Co1 Ga1 Pt1 Zn1 [No. 216] | PBEsol (remark: not the ground state) | volume: 12.9 Å³ per atom
As1 Ga5 N2 Sb2 [No. 8] | r2SCAN | volume: 19.4 Å³ per atom
CaAuLi [Imm2], at 3 GPa | PET-OMat-S (machine-learned potential) | volume: 20.8 Å³ per atom
Ag3 Ir1 [No. 65] | HSE06 | volume: 16.4 Å³ per atom
TaAu6Al [P4/mmm] | HSE06 | volume: 17.4 Å³ per atom
ordered HfPtSe₃.₅Te₀.₅ [No. 156] | rVV10 | volume: 24.7 Å³ per atom
Ge8 Pb1 Sn3 [No. 156] | HISS | volume: 26.7 Å³ per atom
Ag1 Al3 Ti1 [No. 156] | r2SCAN+rVV10+SOC | volume: 17.9 Å³ per atom
TiMo2B4 [Immm] | HSE06 | volume: 9.4 Å³ per atom
Al1 Sn3 Sr1 [No. 107] | SOGGA11 | volume: 30.4 Å³ per atom
N1 P2 W3 [No. 155] | PBEsol | volume: 13.0 Å³ per atom
Al1 B1 P2 [No. 160], under 6 GPa | PET-OMAD-S (machine-learned potential) | volume: 15.0 Å³ per atom
Pt1 Ta5 [No. 65] | PBEsol | volume: 17.1 Å³ per atom
MnNi [P-6m2] | r2SCAN (remark: not the ground state; doubtful) | volume: 10.4 Å³ per atom [experimental value: MnNi (P4/mmm): volume 11.89 Å³/atom (diffraction)]
Cu1 H6 Ir1 K2 [No. 164] | TPSS | volume: 14.2 Å³ per atom
Au1 Ba1 Sn1 [No. 44] | PET-OMat-S (machine-learned potential) | volume: 30.2 Å³ per atom
LiAg2La3O6 [C2/m] | MACE-MPA-0 (machine-learned potential) | volume: 19.5 Å³ per atom
Al1 Cu7 [No. 225] | AM05 | volume: 11.7 Å³ per atom
zinc-blende CdTe [No. 216] | r2SCAN | volume: 35.3 Å³ per atom [experimental value: volume 34.01 Å³/atom (diffraction)]
I6 K2 La1 Tl1 [No. 146] | PBEsol | volume: 47.3 Å³ per atom
Al5P2As3 [I-4m2] | PBEsol | volume: 21.9 Å³ per atom
AgSbTe2 [Pnma] | MACE-MPA-0+D3(BJ) (machine-learned potential) | volume: 30.9 Å³ per atom [experimental value: AgSbTe2 (P4/mmm): volume 27.91 Å³/atom (293 K, diffraction)]
Mg2 O7 V2 [No. 12] | PBEsol | volume: 12.0 Å³ per atom [experimental value: Mg2 O7 V2 (P-1): volume 12.13 Å³/atom (diffraction)]
As1 Sr2 [No. 139] | r2SCAN | volume: 32.9 Å³ per atom
P1 Pd2 [No. 225] | r2SCAN | volume: 15.4 Å³ per atom
Al1 Cd2 Li1 S4 [No. 121] | r2SCAN+rVV10+SOC | volume: 22.2 Å³ per atom
F3 H2 P1 [No. 63], under 0.5 GPa | HSE06+D3 | volume: 11.2 Å³ per atom
BaCaZn [P4/nmm] | HSEsol+SOC | volume: 35.7 Å³ per atom
I1 O6 Sc1 Sn1 [No. 149] | MS1 | volume: 14.4 Å³ per atom
Ag3 Bi1 Mg2 O6 [No. 12] | r2SCAN | volume: 13.5 Å³ per atom
Al3 Cu1 Ru2 [No. 65] | PET-OMat-S (machine-learned potential) | volume: 13.4 Å³ per atom
C3 Nb1 Si3 Sn1 [No. 6] | r2SCAN | volume: 14.0 Å³ per atom